Calculated properties

Calculations on NdAlO<sub>3</sub> perovskite [R-3c] with r2SCAN meta-GGA yield a V/N of 10.6 Å^3/atom. When NdAlO3 (R-3c) is measured, the volume is 10.69 Å³/atom (diffraction). Calculations on CaAlSiO4F [C2/c] with r2SCAN meta-GGA yield an rms displacement u<sub>rms</sub> of F along [100] at T = 298 K of 0.094 Å, an rms vibrational amplitude of F in the b direction at 298 K of 0.069 Å and a r.m.s. amplitude of thermal vibration of F along the c-axis at T = 298 K of 0.060 Å. Calculations on Zn2Mo3O8 [P63mc] with r2SCAN meta-GGA yield a Kurtz–Perry effective second-harmonic generation coefficient d<sub>KP</sub> of 10.8 pm/V, a maximum SHG coefficient d for parallel pump and harmonic polarizations of 12.6 pm/V and a Miller coefficient of 0.076 pm/V. Calculations on Ca4O3F2 [C2/m] (at 600 K) with r2SCAN meta-GGA yield a κ<sub>lat</sub> (a axis) of 3.3 W/(m·K), a κ<sub>L</sub>,b of 5.1 W/(m·K) and a κ<sub>L</sub>,c of 3.4 W/(m·K).